Q: What does DFT-r2SCAN give for Y2Pt3Cu in P6_3/mmc, hexagonal?
A: The energy of formation is -1.05 eV/atom.

Q: What does HSE12+SOC give for ordered K0.5Na0.5HgBr3 (11-20) in R-3, rhombohedral (film 7.1 angstroms in thickness)?
A: The ionization energy is 7.65 eV.

Task: estimate the vdW-DF3-opt2 result for a sheet of Zr2TiSe6 in P-31m (2 layers).
Answer: density of states within about 0.2 eV of the Fermi level 0.148 states/eV per atom

Task: estimate the DFT-PBEsol result for Co6Ni3Cu in Amm2.
Answer: energy of formation 0.03 eV/atom

Q: What does DFT-r2SCAN give for O-site N (site 2 of 2) in LaAuOS in P2_1, monoclinic (1/8 substitution)?
A: The lattice constant a is 5.937 Å, the lattice constant b is 5.935 Å, the lattice constant c is 11.24 Å and the mean distance from the doped site to its 4 nearest neighbours is 2.359 Å.

Task: estimate the DFT-r2SCAN result for a neutral missing Ge atom (next to 4 Nb, 1 Sc and 4 Y) in YScNb2Ge2 in P4mm, tetragonal (calculated in a cell of 24 atoms).
Answer: mean outward shift of the defect site's first shell of neighbours -0.015 Å and largest shift of a host atom 0.127 Å

Task: estimate the DFT-HSE06 result for CaCrF5 in C2/c, monoclinic.
Answer: volume 14.3 Å³/atom
Experiment gives it a volume of 14.11 Å³/atom (diffraction).

Q: What does DFT-PBEsol give for a neutral Ag-on-Hf antisite in HfAgZn in P4/nmm (24-atom cell)?
A: The density of states within about 0.4 eV of the Fermi level is 0.532 states/eV per atom.

Q: What does DFT-r2SCAN give for Ta-site Sb in tantalum monoxide (TaO) in Pm-3m, cubic (1/12 substitution) (remark: doubtful)?
A: The substitution energy is 4.31 eV.

Task: estimate the DFT-r2SCAN result for Pd-site Rh in delafossite PdCoO2 in R-3m, rhombohedral (dopant: Rh, 25%).
Answer: lattice constant a 2.812 Å, lattice constant c 17.78 Å, mean distance from the doped site to its 2 nearest neighbours 1.991 Å and change in volume per atom -0.803 %

Task: estimate the r²SCAN+D3(BJ) result for a neutral missing I atom (site 3 of 4) in bismuth monoiodide (BiI) in P-1, triclinic (calculated in a cell of 32 atoms).
Answer: net spin moment of the cell 1 μB and largest spin moment on one atom 0.408 μB

Task: estimate the PET-OMat-S (machine-learned potential) result for V4Mo5 in I4/mmm, tetragonal.
Answer: elastic constant C44 47.82 GPa, Poisson's ratio (Hill average) 0.363, longitudinal speed of sound in a polycrystal 6.001 km/s, transverse speed of sound in a polycrystal 2.781 km/s and elastic Debye temperature 380.9 K